According to r2SCAN, beta-brass (CuZn) in Pm-3m has a shear modulus G of 40 GPa and a modulus of elasticity of 110 GPa. In experiments on CuZn (Pm-3m), the shear modulus is 36.9 GPa (298 K, Hill average of single-crystal elastic constants, ultrasonic). In experiments on CuZn (bcc), the Young's modulus is 98.067 GPa (polycrystal).

At the r2SCAN level, Ba2Sc2O5 in #55 shows an electronic part of the relative permittivity at the r²SCAN level of 4.10.

According to HSE06 with spin-orbit coupling, BeCdSn2As4 in #82 has a HSE06 direct–fundamental gap difference including SOC of 0.00 eV and a decrease in the HSE06 bandgap on including SOC of 0.12 eV.

At the r2SCANh level, Sr15ZnIn16O40 in P1 shows a ΔH_f of -2.30 eV atom⁻¹.

At the r2SCAN level, the (021) surface of Y2Pd5Ga5 in Pmmm shows a γ_surf of 1.30 J/m2.

According to G0W0 with spin-orbit coupling, PbHf15O32 in #229 has a calculated band gap of 3.34 eV.

At the r2SCAN level, Tm2V3Ge4 in #62 (remark: 4f moments left out) shows a magnetization M of 0.11 μB/atom.

At the HSE06 level, PtSc7Mo12O48 in P1 shows a calculated minimum vertical gap between the valence and conduction bands of 2.42 eV.

At the r2SCAN level, LaPtGa in #62 shows an atomic volume of 21.6 Å³ per atom.

At the r2SCAN level, TiNbC in P3m1 shows an atomic volume of 13.6 Å³ per atom.

According to r2SCAN, Tl5BiTe4 in #12 has a magnetization M of 0.00 μB/atom.

According to HSE06 with independent particles, at long wavelengths, GaSiO3 in #162 (wavelength: 150) has a zero-frequency refractive index n(0) from HSE06 bands in the IPA of 1.75 and a long-wavelength birefringence in the independent-particle approximation with HSE06 bands of 0.028.

According to r2SCAN+rVV10, a CaRhIn(210) slab in #62 has a γ_surf of 1.15 J/m2.

At the HSE06 level, ordered Mg0.75Hg0.25S in #215 shows a calculated band gap of 2.99 eV.

According to r2SCAN, a MgZr6N(12-1) slab in #2 (remark: on (12−1), with the saddle 0.73 eV below the gas) has an E_a(H2O(g) dissociative adsorption, r2SCAN) of 0.00 eV.

According to HSEsol, Mg15HgTe8S8 in #5 has a ΔH_f of -1.20 eV atom⁻¹.

At the HSE06 level, Ca15Bi32SnO64 in C2/m shows a calculated band gap of 1.45 eV.

According to r2SCAN, UIr in #63 (remark: the magnetic order is undecided) has a largest atom-resolved magnetic moment of 1.85 μ_B, a μ_0M of 0.00 T, a magnitude of the spin polarization at the Fermi level of 0.00 % and an energy advantage of parallel spin alignment over the best alternative arrangement of -2 meV per magnetic atom. In experiments on UIr (P21), the net moment is 0.25 μB/atom. In experiments on UIr (monoclinic, P21), the ordered moment is 0.6 μB (for U).

According to PBEsol, YCuSi in #194 has a density ρ of 5.55 g cm⁻³, an energy relative to the most stable decomposition products of -45 meV/atom and a density of states at the Fermi level of 0.44 per eV per atom.

According to DD-r2SCANH with spin-orbit coupling, CuAu-ordered In0.5Al0.5As in #115 has a DD-r²SCANH E_g(min. direct) − E_g(fundamental) of 0.00 eV.

At the HSE06+D3 level, Ag2HgSnS4 in #121 shows a calculated band gap of 1.05 eV. Experimentally, Ag2HgSnS4 (wurtzite-stannite, Pmn21) has a band gap of 1.32 eV.

At the r2SCAN level, GaCr4Te8 in F-43m shows a magnetization M of 0.86 μB/atom.

According to HSE06, Sc3O4Br in #63 has a calculated minimum vertical gap between the valence and conduction bands of 5.74 eV and a calculated E_g (with SOC) of 5.54 eV.

At the r2SCAN level, the (001) surface of ZrVGe in I4/mmm shows a vacuum work function of 2.95 eV.

According to BEEF-vdW, on RPBE's structures, an A15 Nb3Os(100) slab in #223 has an energy of adsorption E_ad of hydrogen at the BEEF-vdW level of -0.73 eV.

According to r2SCAN, Hf3C2 in #12 has a density ρ of 12.46 g cm⁻³, an energy relative to the most stable decomposition products of -14 meV/atom, a cohesion energy of 7.85 eV atom⁻¹ and a density of states at the Fermi level of 0.33 per eV per atom.

According to r2SCAN+rVV10, Ga2BiTe in #123 has an atomic volume of 25.3 Å³ per atom.

According to DD-RSH-CAM, as a correction to r2SCAN, a Mg3Te2Se(100) slab in #36 has an E_vac − E_VBM (DD-RSH-CAM, lowest-energy surface) of 7.00 eV and an electron affinity χ calculated with DD-RSH-CAM of 2.95 eV.

According to r2SCAN, Ca2AlTiSi2O9F in #1 has an atomic volume of 11.2 Å³ per atom.

At the r2SCAN level, Sc8MgC5 in C2/m shows a weighted surface energy of the Wulff shape of 1.195 J/m2, an area fraction of the dominant facet family in the Wulff shape of 58 %, a flatness of the Wulff construction of 1.06, an elongation ratio of the Wulff shape of 1.09, a particle sphericity from the Wulff construction of 0.85 and an E_f of a 5 nm nanoparticle of -0.407 eV atom⁻¹.

At the HSE06 level, Cs2Mo3O10 in #15 shows a calculated band gap of 4.93 eV.

At the HSE06 level, Sr6BiFe(BO3)6 in #148 shows a calculated minimum vertical gap between the valence and conduction bands of 3.32 eV.